| Compound | Symmetry | Case | Functional | Remark | Result | measured |
|---|---|---|---|---|---|---|
| HfSSe₃Sn | P3m1 | +3% biaxial strain in the (0001) plane | PET-OMAD-S+D3(BJ) (machine-learned potential) | - | atomic volume 24 Å3/atom | - |
| Ag5In3Sb4 | Pmm2 | - | PBEsol | - | longest Ag–X distance (X = first-shell neighbor) 3.389 Å | - |
| anti-CdI2-type ditantalum carbide | - | -1.5% biaxial strain in the (0001) plane, other dimensions held | revPBE | - | strain-induced change in total energy 12.79 meV atom⁻¹; average in-plane stress (tensile positive) -9.954 GPa | - |
| ordered Ta₁.₅Nb₀.₅S₅ | P4mm | - | PET-OMat-S (machine-learned potential) | - | atomic volume 35 Å3/atom | - |
| Cd₄Sc | I4/m | -2% uniaxial strain along [001] | AM05 | doubtful: it includes the strain energy of another functional's geometry | strain-induced change in total energy 2.759 meV atom⁻¹ | - |
| S₆SnTa₃ | P6₃/mcm | - | PBEsol | - | unit-cell parameter a 5.728 Å; cell parameter along the c axis 14.50 Å; density 6.883 g/cc; avg. NN distance r_NN 2.496 Å; minimum distance from Ta to its nearest neighbors 2.458 Å; longest Ta–X distance (X = first-shell neighbor) 2.475 Å | - |
| AgGaSeTe | I2₁2₁2₁ | - | LDA | - | density 6.121 g/cc; avg. NN distance r_NN 2.509 Å; unit-cell parameter a 5.946 Å; b lattice parameter 6.095 Å; cell parameter along the c axis 11.50 Å; average nearest-neighbor distance at the 4-coordinate Ag site 2.639 Å | - |
| AuBiZr2O6 | P4/mmm | at 6 GPa | PBE0 | - | calculated bandgap 1.5 eV | - |
| Sc2Ti2O7 | C2/m | +0.75% uniaxial strain along [100] | PBEsol | - | m_e* 2.75 m_e | - |
| InBN2 | P3m1 | - | PBE | doubtful | static dielectric constant ε_0 43 | - |
| LiS₂Sb | C2/c | - | PET-MAD-S 1.6+D3(BJ) (machine-learned potential) | - | ΔE relative to P-3m1 -66.96 meV atom⁻¹ | - |
| Hf₃S₄Se₂ | - | ultrathin sheet, +1% uniaxial strain in its plane, at right angles to a shortest lattice vector | PBE | - | direction-averaged hole mass m_h (harmonic mean) 0.219 m_e; strain-induced change in total energy 0.827 meV atom⁻¹; 2D uniaxial stress σ (positive in tension) 0.725 N/m | - |
| AlAs₂Ga₃N₂ | Cm | on the lattice of Ga3AlN2P2 | PBEsol | - | avg. NN distance r_NN 2.030 Å; average nearest-neighbor distance at the 4-coordinate As site 2.355 Å | - |
| Ni | Fm-3m | no spin | MS2 | - | atomic volume 10 Å3/atom | Ni (Fm-3m): volume 10.94 Å³/atom (293 K, diffraction) |
| MoS₂Se₂Sn | P3m1 | +0.8% biaxial strain in the (0001) plane | PBE+D3(BJ) | - | out-of-plane strain normal to (0001) -0.728 % | - |
| AsCNb₂ MAX phase | P6₃/mmc | +2.4% biaxial strain in the (0001) plane | PBEsol | - | N(E) within ~0.2 eV of E_F 0.326 states/eV per atom; strain-induced change in total energy 15.88 meV atom⁻¹; average in-plane stress (tensile positive) 7.781 GPa | - |